[DFT (PBE)] ordered InBr0.5Cl0.5, 2D form: calculated bandgap energy = 2.32 eV
[r2SCAN meta-GGA] α-RbAlF4 (space group P4/mbm), (100) surface, 5.2 Å film: calculated bandgap energy = 6.71 eV
[HSE06@PBE] SnSiC2 (space group I-42d): calculated bandgap energy = 2.09 eV
[r2SCAN+D3(BJ)] ordered W0.5Mo0.5Se2 (space group #51), 2D form, 1L nanosheet: calculated bandgap energy = 1.60 eV; vs measured: W0.5Mo0.5Se2 (monolayer, P63/mmc): optical gap 1.57 eV (monolayer, 300 K, photoluminescence)
[HSE06@PBE] PbBr2 (space group #64): calculated bandgap energy = 3.25 eV; vs measured: PbBr2 (Pnma): band gap 4.23 eV (from exciton spectrum)
[DFT-LDA] Ge2BiSbTe5 (space group #8), (010) surface plane, 6.1 Å thick layer: calculated bandgap energy = 0.69 eV
[r2SCAN meta-GGA] SrCaTi2O6 (space group #121), (100) surface plane, 10.9 Å thick layer: calculated bandgap energy = 2.97 eV
[DFT (PBE)] MgAl (space group #166), (10-10) surface plane, 5.3 Å thick layer: calculated bandgap energy = 0.00 eV; vs measured: bulk MgAl (phase not stated): band gap 0 eV (metallic, no gap)
[DFT (PBE)] α-PbO2-type SnO2 (space group Pbcn), (001) surface, 7.9 Å film: calculated bandgap energy = 0.57 eV; vs measured: SnO2 (Pbcn): band gap 3.74 eV (film, optical transmission)
[DFT (PBEsol)] ordered Hf0.5Zr0.5Se2 (space group #119), (100) surface plane, 5.3 Å thick layer: calculated bandgap energy = 0.79 eV
[DFT (PBEsol)] RbKCl2 (space group P4/mmm): calculated bandgap energy = 5.19 eV
[r2SCAN meta-GGA] ordered Sn0.5Ge0.5O2 (space group #65), (010) surface plane, 13.1 Å thick layer: calculated bandgap energy = 1.41 eV
[HSE06@PBE] WSSe (space group #164), 2D form, 4-layer-thick film: calculated bandgap energy = 1.31 eV; vs measured: WSSe (P3m1): optical gap 1.89 eV (film, 1 layer, 4 K, reflectance contrast and photoluminescence)
[HSE06@PBE] Cs2CdHgCl6 (space group #225): calculated bandgap energy = 1.74 eV
[HSE06@PBE] B1 YN, (001) surface plane, 14.7 Å thick layer: calculated bandgap energy = 1.32 eV; vs measured: bulk YN (Fm-3m): band gap 1.5 eV
[r2SCAN+D4] Sb2Se3 (space group #62) (remark: doubtful: the k-points may have missed a band edge, or a crossing of bands): calculated bandgap energy = 1.16 eV; vs measured: band gap 1.2 eV (300 K)